| compound | space group | case | functional | remark | result | lab value |
|---|---|---|---|---|---|---|
| Zn3P2O8 | P-1 | - | evGW0@PBEsol | - | computed smallest direct gap 6.364 eV | - |
| Sr2MoO5 | I4mm | on the lattice of Ba2MoO5 | MN15-L | - | computed smallest direct gap 3.034 eV | - |
| Ag4TeO4S | P213 | at 10 GPa | HSE06 | - | computed smallest direct gap 2.209 eV | - |
| Bi2TeO6 | Cmce | under biaxial strain of -1% in the (100) plane | HSE06 | - | computed smallest direct gap 2.853 eV | - |
| LiSbSe2 | R-3m | - | GGA-PBEsol | - | computed smallest direct gap 0.542 eV | - |
| AgNaIn2S4 | I-42m | - | evGW@r²SCAN | - | computed smallest direct gap 2.422 eV | - |
| rock-salt YN | Fm-3m | - | GGA-PBEsol | doubtful: the gap is so narrow that the bands may be crossed or inverted | computed smallest direct gap 0.449 eV | smallest direct gap 1.45 eV (powder, optical absorption edge) |
| C16H15 | P-1 | - | optB88-vdW | - | computed smallest direct gap 1.114 eV | - |
| C8H16N2O8S2 | P-1 | pressure: 3 GPa | HSE06+D3 | - | computed smallest direct gap 4.495 eV | - |
| Ga4Ag4S6TeSe | P1 | - | HSE06 | - | computed smallest direct gap 1.926 eV | - |
| YbLaSe2S | Cmc21 | +2.25% axial strain along [010] at fixed cross-section | r²SCAN | 4f levels left out | computed smallest direct gap 1.384 eV | - |
| orthorhombic CsPbBr3 | Pnma | - | SOGGA11-X | - | computed smallest direct gap 5.407 eV; median energy of the optical transitions 9.045 eV | - |